Computed values

1. calcium cadmium zinc telluride (CaCdZn₂Te₄) (R3m): PBEsol volume per atom 33 Å³/atom
2. Zr₂Ta₂SiGe (Imma), biaxial ε∥ = -1%, (001) plane: r2SCAN lowest zone-center optical phonon frequency (negative if imaginary) 63.09 cm-1
3. Ag3AuSe2 (R32): r2SCAN+D4 calculated energy band gap 0.2 eV [expt.: Ag3AuSe2 (I4132): band gap = 0.9 eV (powder, diffuse reflectance)]
4. vanadium silicide (V₅Si) (Cmmm): PBEsol near-Fermi-level density of states (DOS, window half-width ≈ 0.2 eV) 0.960 states/eV per atom
5. 1T-PtS2 (P-3m1), +1.5% biaxial strain in the (10-10) plane: SevenNet-l3i5+D3(BJ) (machine-learned potential) (remark: without LO-TO splitting) top zone-centre optical mode 297 cm-1 [expt.: PtS2 (P-3m1): highest zone-centre phonon = 343 cm⁻¹ (film, Raman)]
6. Mg₂Cd₃SSe₄ (R3m), +1.5% (0001) biaxial strain, out-of-plane dimension fixed: PBEsol (remark: without LO-TO splitting) top zone-centre optical mode 311 cm-1
7. Pb₂InO₃F (P4/nmm): HSE06 formation energy from the elements -1.4 eV per atom
8. Hg5S2SeTe2 (C2/m): r2SCAN near-Fermi-level density of states (DOS, window half-width ≈ 0.2 eV) 0.374 states/eV per atom
9. sodium tin cadmium telluride (Na₂SnCd₂Te₄) (C2/m): r2SCAN+SOC volume per atom 33 Å³/atom
10. bismuth tantalum oxide (BiTaO₄) (C2): HSE06 calculated smallest valence-to-conduction band gap at the same k-point 3.998 eV, median optical transition energy E_med 7.754 eV [expt.: BiTaO4 (P-1): band gap = 3.06 eV (powder, UV-vis diffuse reflectance)]
11. Cs₂P₂SO₅ (Imm2): PBEsol (remark: doubtful) harmonic average of the effective mass of holes over crystal directions 2.408 m₀
12. intermetallic MnVCo₆In₄ (C2/m): PBEsol net magnetic moment μ 0.5 Bohr magnetons per atom
13. NaMgAsO₄ (I4̄), P = 10 GPa: r2SCAN static dielectric constant κ 5
14. Ga₄B₂PSb₅ (P3m1): r2SCAN0 volume per atom 23 Å³/atom
15. HgZn3S2Se2 (P3m1): Stillinger-Weber (force field) bulk elastic modulus 75 GPa
16. InAl2N3 (P3m1), +1.5% uniaxial strain along [0001]: MACE-MPA-0 (machine-learned potential) ΔE vs. the undeformed cell 2.923 meV/atom, axial stress under uniaxial loading (tensile positive) 5.142 GPa
17. manganese germanide (Mn₅Ge) (P3̄m1): PBEsol+DMFT calculated energy band gap 0.0 eV
18. tetragonal Ag₂CdI₄ (I4̄2m), biaxial ε∥ = +1.2%, (100) plane: HISS lowest zone-center optical phonon frequency (negative if imaginary) 28.94 cm-1
19. Al₆As₅Sb (P3m1), biaxial ε∥ = -3%, (0001) plane: PBEsol volume per atom 23 Å³/atom
20. CaLa2Se3 (P-3m1): WC calculated energy band gap 0.0 eV
21. Ti₂SiGe (P2/m): r2SCAN formation energy from the elements -0.5 eV per atom
22. cubic CaF₂, biaxial ε∥ = +1%, (110) plane: PET-OMat-S (machine-learned potential) ΔE vs. the undeformed cell 1.202 meV/atom, ⟨σ∥⟩ (tension positive) 1.337 GPa
23. cesium barium manganese bromide (Cs₂BaMnBr₆) (P3̄m1): PBEsol formation energy from the elements -1.7 eV per atom
24. B₃As₂Sb (P3m1), biaxial ε∥ = -2.25%, (101̄0) plane: B3PW91 calculated smallest valence-to-conduction band gap at the same k-point 2.597 eV